| formula | space group | case | theory | remark | result | observed |
|---|---|---|---|---|---|---|
| B4N3P | Amm2, #38 | Si(P) center, 1 out of 8 | TPSS | doubtful: it includes the strain energy of another functional's geometry | substitution energy 2.47 eV | - |
| gamma′-Co3Ti | - | - | LDA | - | N(E) within ~0.4 eV of EF 1.405 states/eV per atom; largest on-site spin moment 0.001 μB | - |
| half-Heusler IrTaGe | - | (110) surface plane, 6.3 Å thick film | HSE | - | calculated electronic band gap 0.00 eV | bulk IrTaGe (cubic half-Heusler (LiAlSi-type), F-43m): band gap = 1.64 eV (ceramic, 300 K, UV-vis diffuse reflectance) |
| PtAgCu5Al | R3m | (11-20) surface, 10.4 Å film | r²SCAN | - | N(E) within ~0.2 eV of EF 0.333 states/eV per atom | - |
| AlRu2La2 | C2/c, #15 | - | LDA | - | calculated electronic band gap 0.00 eV | - |
| WTiN | I41md, #109 | - | v2-sregTM | - | N(E) within ~0.2 eV of EF 0.521 states/eV per atom | - |
| CoFe7 | P4/mmm, #123 | - | GGA-PBEsol | - | lattice parameter a 3.955 Å; c-axis lattice parameter 5.597 Å | - |
| Bi2ZnK2Cs2 | R-3m, #166 | - | HSE | - | formation energy -0.43 eV/atom | - |